HfCo2Si2 (space group I4/mmm), +2.4% uniaxial strain parallel to [001] by GGA-PBEsol -> a-axis length 3.665 angstrom, length of lattice vector c 9.750 angstrom, crystal density 8.940 g/cm³, average nearest-neighbour interatomic distance 2.349 angstrom, smallest first-neighbour distance of silicon 2.224 angstrom, d_max from Si to its first coordination shell 2.354 angstrom
2H-WSe2 by GW (G0W0@PBE) (remark: doubtful) -> calculated minimum direct band gap 2.209 eV [expt.: smallest direct gap = 1.62 eV (spectroscopic ellipsometry)]
NiTiGeSi (space group Pmn2_1) by r²SCAN -> a-axis length 3.824 angstrom, lattice constant b 5.643 angstrom, length of lattice vector c 5.048 angstrom, crystal density 6.319 g/cm³, average nearest-neighbour interatomic distance 2.415 angstrom
theta-TaN (space group P-6m2), (0001) plane strained biaxially by +1% by GGA-PBE (remark: without LO-TO splitting) -> ω_max(Γ) 519 1/cm
AlGa3As3Sb (space group Cm), -0.8% uniaxial strain parallel to [001] by HSE06@PBE -> calculated minimum direct band gap 1.108 eV
MoS2, sheet by GGA-PBEsol -> EA 4.16 eV
SnSiO3 (space group R32) by SevenNet-0 (machine-learned potential) (remark: without LO-TO splitting) -> ω_max(Γ) 750 1/cm
CrRbF5 (space group P1) by PBE+U -> V/N 16.8 Å^3/atom